Computed values

With LDA, we obtain for Si (Pm-3m) (-2% biaxial strain in the (111) plane) a cell volume per atom of 15.7 Å³ per atom. As measured, unstrained Si (Fd-3m) has a volume of 20.02 Å³/atom (298 K, diffraction).
With EAM (force field), we obtain for hcp Mg (-0.8% isotropic strain within the (11-20) plane) a cell volume per atom of 22.5 Å³ per atom. As measured, unstrained Mg (P63/mmc) has a volume of 23.79 Å³/atom (diffraction).
With PBE, we obtain for HfTa4C5 (Immm) (-0.5% uniaxial strain along [001]) a cell volume per atom of 11.4 Å³ per atom.
Calculations on ZrCrO2 (P-6) with PBE yield a cell volume per atom of 11.7 Å³ per atom.
With MACE-MPA-0 (machine-learned potential), we obtain for FeCo2Sn3 (Cmmm) a cell volume per atom of 17.2 Å³ per atom.
Calculations on austenite (Fe) with SevenNet-l3i5 (machine-learned potential) yield a cell volume per atom of 10.7 Å³ per atom. Experimentally, Fe (Fm-3m) has a volume of 11.89 Å³/atom (diffraction).
With PBE+D3(BJ), we obtain for orthorhombic ordered Mo0.25W0.75S2 (Imm2) a cell volume per atom of 17.4 Å³ per atom.
Calculations on orthorhombic ordered W0.5Mo0.5 (Cmmm) with SevenNet-l3i5 (machine-learned potential) yield a cell volume per atom of 16.1 Å³ per atom.
With MACE-MPA-0 (machine-learned potential), we obtain for InGa2AlO6 (R3) (-1% biaxial strain in the (0001) plane) a cell volume per atom of 10.2 Å³ per atom.
With PBE, we obtain for monoclinic ordered Ge2.5Si0.5N4 (Pm) a cell volume per atom of 12.3 Å³ per atom.
Calculations on KNaLi2Se2 (P4mm) (+2% biaxial strain in the (001) plane) with PET-OMat-S (machine-learned potential) yield a cell volume per atom of 23.3 Å³ per atom.
Calculations on triclinic Zn2Mg2S3Se (P1) (P1 ordering, 50% unlike pairs) with PBEsol yield a cell volume per atom of 22.1 Å³ per atom.